Simulation summary

crystal, space group, case, method, remark, result, experiment
Sr₄HfV₃O₁₂, #229, -, r²SCAN+U, -, K_0 187 GPa, -
Ca₂ZnN₂, #139, -, r²SCAN, -, V/N 15.9 Å³/atom, volume = 16.26 Å³/atom (diffraction)
K2SbH, P31, -, r²SCAN+rVV10, -, net magnetization 0.00 μB per atom, -
SrAl₂Ge₂, #139, -, r²SCAN, -, net magnetization 0.00 μB per atom, -
TlIn₅GaO₉F₃, #1, -, r²SCAN+rVV10, -, net magnetization 0.00 μB per atom, -
TbEr₃Br₆, #10, (101)-oriented surface, "DD-RSH-CAM, as a correction to r²SCAN+rVV10", 4f levels left out, DD-RSH-CAM ionization potential 4.69 eV; EA (DD-RSH-CAM) 2.93 eV, -
Zr₄Si₅Se₃, #99, -, r²SCAN, -, V/N 18.5 Å³/atom, -
boron phosphide (BP), #160, -, HSE06, -, enthalpy of formation -0.49 eV per atom, "BP (cubic, F-43m): formation enthalpy = -27.6 kcal/mol (298 K)"
TiFeSb, #131, -, r²SCAN, -, enthalpy of formation -0.27 eV per atom, -
La₃Al₂N₃, #139, -, "a learned potential, on a structure that the potential relaxed and DFT didn't", -, "MLIP-relaxed volume (no DFT relaxation) 18.03 Å³/atom; E_f (MLIP energy and geometry, not DFT-relaxed) -1.161 eV per atom; machine-learned force field energy above the hull of competing phases (MLFF-optimised geometry, not optimised by DFT) 92 meV per atom", -
CuAl₂PN₄, #121, -, r²SCAN+rVV10, -, net magnetization 0.00 μB per atom, -
Mn₅RhIr₄Pd, #107, -, r²SCAN, -, ρ_calc 13.78 g cm⁻³; E_compound − E_competing phases 30 meV per atom; atomisation energy per atom 5.34 eV per atom; N(E_F) 0.55 per eV per atom, -
Sc₅Zr₂WN₈, #12, -, RPBE, -, ΔE_O (RPBE) -1.46 eV, -
Zn₃TeSe₂, #156, -, r²SCAN, -, enthalpy of formation -0.73 eV per atom, -
Mn₃SbON₃, #160, -, SCAN, -, V/N 13.2 Å³/atom, -
Cs₂Cu₂HgSeS₂, #63, -, "r²SCAN+rVV10, with faces that a learned potential relaxed and DFT didn't", -, 5 nm particle formation energy from slabs optimized with a machine learning potential rather than DFT -0.617 eV per atom, -
La8Ta6WSiO32, P1, -, r²SCANh, -, calculated smallest valence-to-conduction band separation at the same k-point 4.31 eV; ρ_calc 7.56 g cm⁻³; E_compound − E_competing phases 37 meV per atom, -
Ti₇CuAl₄, #6, -, r²SCAN, -, K_0 116 GPa, -
Nb9Ga4C8, R-3m, -, r²SCAN, -, enthalpy of formation -0.54 eV per atom, -
AgCu₂AsS₄, #82, -, "the study of doping limits (r²SCAN, against HSE06's band edges)", -, n-type doping limit below the conduction band minimum 0.31 eV, -
AlRhF₆, #148, (011̄5)-oriented surface, r²SCAN, may be polar, surface formation energy 1.41 J/m², -
Cs₂Yb₆Au₂SnSb₃, #99, -, r²SCAN+rVV10, -, ρ_calc 8.18 g cm⁻³; E_compound − E_competing phases 30 meV per atom; atomisation energy per atom 3.42 eV per atom; N(E_F) 0.55 per eV per atom, -
Ti2GeO6, P321, -, r²SCAN, -, net magnetization 0.00 μB per atom, -
ordered CdSe₀.₇₅S₀.₂₅, #31, -, HSE06+D3, -, enthalpy of formation -0.70 eV per atom, -